{"formula": "AlTaPt2", "sg": "No. 25", "case": "constrained to the MgTaPt2 lattice", "xc": "DFT-HSE06", "density of states N(E) averaged over approximately E_F ± 0.2 eV [states/eV per atom]": 0.318, "mean Fermi velocity ⟨v_F⟩ [10⁵ m/s]": 6.273}
{"formula": "Li2ScRhO4", "sg": "No. 10", "xc": "SevenNet-l3i5 (machine-learned potential)", "ΔH_f [eV per atom]": -2.1}
{"formula": "In2Au2Sn", "sg": "No. 164", "xc": "DFT-r2SCAN", "remark": "doubtful", "density of states N(E) averaged over approximately E_F ± 0.2 eV [states/eV per atom]": 0.359}
{"formula": "ordered In0.25Ga0.25Al0.5N", "sg": "No. 25", "xc": "DFT-PBEsol", "frequency of the lowest Γ-point optical mode (negative values denote imaginary frequencies) [cm-1]": 118.9, "mean phonon thermal conductivity κ_ph at a temperature of 300 K [W/(m K)]": 79.94, "direction-averaged lattice contribution to the thermal conductivity at room temperature with every element isotopically pure [W/(m K)]": 81.57}
{"formula": "ordered In0.5Ga0.5S0.25Te0.75", "sg": "No. 156", "xc": "PET-OMAD-S+D3(BJ) (machine-learned potential)", "bulk modulus B_0 [GPa]": 34}
{"formula": "Al3As2P", "sg": "No. 44", "xc": "MACE-MPA-0+D3(BJ) (machine-learned potential)", "Debye characteristic temperature from elastic data [K]": 404.0}
{"formula": "Li2CsCl3", "sg": "No. 71", "xc": "DFT-PBEsol", "volume [Å3/atom]": 24}
{"formula": "MgMoN2", "sg": "No. 194", "case": "(11-20)-plane biaxial strain: +2.4%", "xc": "SCAN", "volume [Å3/atom]": 10, "measured": "unstrained MgMoN2 (P63/mmc): volume 9.68 Å³/atom (298 K, diffraction)"}
{"formula": "ZrAuAg2", "sg": "Pmm2", "xc": "DFT-PBEsol", "ΔH_f [eV per atom]": -0.2}
{"formula": "FeCoPt2", "sg": "P4/mmm", "xc": "AM05", "magnetic moment [μB per atom]": 1.4}
{"formula": "ordered Si0.125Ge0.875", "sg": "No. 115", "xc": "DFT-HSE06", "volume [Å3/atom]": 23}
{"formula": "NaBa4CuC2O10", "sg": "No. 121", "case": "at p = 12 GPa", "xc": "DFT-HSE06", "calculated energy band gap [eV]": 3.0}
{"formula": "Ni2InAuSn2", "sg": "No. 115", "xc": "BLYP", "calculated energy band gap [eV]": 0.0}
{"formula": "BaCaPtAl", "sg": "No. 160", "xc": "SevenNet-l3i5 (machine-learned potential)", "remark": "without LO-TO splitting", "top zone-centre optical mode [cm-1]": 292}
{"formula": "Na2Ca2SbBi", "sg": "P4mm", "xc": "DFT-PBEsol", "volume [Å3/atom]": 35}
{"formula": "ZrTi2CuCd2", "sg": "No. 139", "xc": "DFT-r2SCAN", "calculated energy band gap [eV]": 0.0}
{"formula": "Li2GaVO4", "sg": "No. 82", "xc": "DFT-HSE06", "remark": "without LO-TO splitting", "top zone-centre optical mode [cm-1]": 706}
{"formula": "TiNbNi2Zn2", "sg": "No. 164", "case": "under uniaxial strain of +2% in the [1-100] direction", "xc": "DFT-PBEsol", "remark": "without LO-TO splitting", "top zone-centre optical mode [cm-1]": 319}
{"formula": "Hf3TaC4", "sg": "P4/mmm", "xc": "SCAN", "ΔH_f [eV per atom]": -1.0}
{"formula": "LaOsSi3", "sg": "No. 107", "case": "(001)-plane biaxial strain: -3%", "xc": "optB88-vdW", "frequency of the lowest Γ-point optical mode (negative values denote imaginary frequencies) [cm-1]": 121.6}
{"formula": "Mg7S2Se3Te2", "sg": "No. 160", "xc": "r²SCAN+rVV10", "volume [Å3/atom]": 27}
{"formula": "MoSiSb", "sg": "I4mm", "xc": "PET-OMAD-S (machine-learned potential)", "frequency of the lowest Γ-point optical mode (negative values denote imaginary frequencies) [cm-1]": 153.6}
{"formula": "MnSnBr6", "sg": "No. 148", "xc": "PET-OMat-S (machine-learned potential)", "volume [Å3/atom]": 30}
{"formula": "MoRu3", "sg": "No. 194", "xc": "MS-PBEl", "density of states N(E) averaged over approximately E_F ± 0.2 eV [states/eV per atom]": 0.932}